First-principles data

YInAl2O6 in R3 by GGA-PBEsol -> cell volume per atom 10.9 Å3/atom
CoAl in R-3m, (10-10) surface, 6.2 Å film by r²SCAN -> electronic density of states near the Fermi level (within about 0.2 eV) 0.708 states/eV per atom, spin polarization around the Fermi energy -32.87 %, largest local spin magnetic moment μ_spin 1.553 μB
B2 MgY in Pm-3m, no. 221 by DFT-LDA -> cell volume per atom 25.9 Å3/atom [experiment: volume = 27.37 Å³/atom (diffraction)]
LiZnPS4 in I-4, (100) surface, 11.4 Å film by HSE06@PBE -> conduction band minimum below the vacuum level 3.24 eV
W2MoC3 in P-6m2 by r²SCAN -> electronic density of states near the Fermi level (within about 0.4 eV) 0.164 states/eV per atom
Mg3CuCl8 in P2/m, no. 10 by DFT-LDA (remark: doubtful) -> electronic density of states near the Fermi level (within about 0.4 eV) 0.238 states/eV per atom, spin polarization around the Fermi energy -90.58 %
ordered Sn0.5Si0.5O2 in C2221, no. 20, (110) facet, 15.8 Å film by revPBE+D3(BJ) -> conduction band minimum below the vacuum level 5.81 eV
ordered Hf0.5Ti0.5Cl4 in P2, no. 3 by r2SCAN+rVV10 (remark: doubtful) -> effective mass of electrons 4.85 mₑ
AgCu2Sn in Pmn21, no. 31, (100) facet, 6.7 Å film by r²SCAN -> electronic density of states near the Fermi level (within about 0.2 eV) 0.367 states/eV per atom
BaCdSbF in P4/nmm, no. 129, (100) facet, 4.6 Å film by HSE06@PBE -> ionization energy 3.83 eV
orthorhombic BaSi2 in Pnma, no. 62, neutral vacant barium site (Va_Ba) (9-fold site), 24-atom cell, Ba-rich by GGA-PBE -> E_f 4.19 eV
Ti3Nb in I4/mmm, no. 139, (100) facet, 3.9 Å film by GGA-PBEsol -> electronic density of states near the Fermi level (within about 0.2 eV) 1.482 states/eV per atom
HfTi3N2 in Amm2, (010) surface, 10.4 Å film by r²SCAN -> electronic density of states near the Fermi level (within about 0.2 eV) 0.664 states/eV per atom
In2Ga4Se3S3 in Cm, no. 8, freestanding sheet, 1 layer by DFT-LDA (remark: doubtful) -> conduction band minimum below the vacuum level 4.48 eV
WTiO4 in Cm, no. 8 by PW91 -> electronic density of states near the Fermi level (within about 0.4 eV) 0.266 states/eV per atom
Fe5Co2Pt2Ni in P2/m, no. 10 by r²SCAN (remark: doubtful: it includes the strain energy of another functional's geometry) -> E_form -0.17 eV/atom
θ-CuGa2 in P4/mmm, (001) surface, 11.5 Å film by DFT-LDA -> workfunction 4.99 eV
TaMo2S5Se in Cm, no. 8 by r2SCAN+rVV10 -> electronic density of states near the Fermi level (within about 0.2 eV) 0.294 states/eV per atom
CaCdAsBr in P-6m2, no. 187, (11-20) facet, 4.8 Å film by GGA-PBEsol -> mean nearest-neighbour distance 2.681 Å, film thickness (nucleus to nucleus) 3.008 Å, shortest interatomic distance d_min 2.550 Å
NbAs in I41md, no. 109, (100) facet, 5.2 Å film by GGA-PBE -> E_surf 2.23 J/m²
Nb3C2I in P-3m1 by r²SCAN -> electronic density of states near the Fermi level (within about 0.4 eV) 0.458 states/eV per atom
ZnSnO3 in C2/m, no. 12 by MACE-MPA-0+D3(BJ) (machine-learned potential) -> minimum optical phonon frequency ω_min at the Γ point (imaginary modes negative) 71.50 cm-1
fcc Ca in Fm-3m, no. 225, (110) facet, 9.6 Å film by WC (remark: doubtful: it includes the strain energy of another functional's geometry) -> E_surf 0.59 J/m²
PdPt2Ni in Pmmm, no. 47, (110) facet, 4.5 Å film by GGA-PBE -> total magnetic moment per atom 0.46 μ_B/atom